Calculated properties

Within GGA-PBEsol, BaFeO3 (space group Pm-3m) (-2.25% biaxial strain in the (001) plane) is found to have a magnetic moment of 0.69 μB per atom. When unstrained BaFeO3 (cubic perovskite, Pm-3m) is measured, the saturation moment per atom is 0.7 μB (powder, in a saturating field, magnetisation).

Within HSE, SrCoZn6 (space group P4/mmm, #123) is found to have a volume of 19.3 Å³ per atom.

Within r²SCAN, Bi3SbO2S4 (space group Cm, #8) is found to have a lowest optical phonon at the zone centre (negative if imaginary) of 36.90 cm⁻¹, a mean electronic relative permittivity of 9.927 and a long-wavelength refractive index (mean over directions) of 3.151.

Within GGA-PBEsol, Nb3Cu2Al (space group P4/mmm, #123) is found to have a density of states within about 0.2 eV of the Fermi level of 0.649 states/eV per atom, a shear modulus (Hill average) of 68.87 GPa, a Young's modulus (Hill average) of 182.2 GPa, an elastic constant C11 of 278.7 GPa, an elastic constant C12 of 108.7 GPa and an elastic constant C13 of 129.1 GPa.

Hf2Mo3Pt (space group R-3m) was studied in r2SCAN+SOC, where its density of states within about 0.2 eV of the Fermi level equals 0.828 states/eV per atom.

Within GGA-PBEsol, Ti3TaAl2C2 (space group P3m1, #156) is found to have a phonon-limited resistivity at 300 K of 20.3 μΩ cm.

SrPtSi3 (space group I4mm, #107) (P = 5 GPa) was studied in rev-vdW-DF2, where its volume equals 17.9 Å³ per atom.

Rb2TeS2 (space group Cmc21) was studied in r²SCAN, where its volume equals 33.0 Å³ per atom.

Zr6PtAl2 (space group P-62m) was studied in HSE (remark: without LO-TO splitting), where its highest zone-center phonon equals 311 cm⁻¹.

Within GGA-PBEsol, Y3InO (space group Pm-3m) (on the lattice of Y3AlO) is found to have a density of states within about 0.2 eV of the Fermi level of 0.518 states/eV per atom.

Within r²SCAN, NiPt2Cu2Ga (space group P2/m, #10) is found to have a volume of 13.0 Å³ per atom.

Within DFT-LDA, V3Cu (space group Cmmm, #65) is found to have a lowest optical phonon at the zone centre (negative if imaginary) of 99.89 cm⁻¹.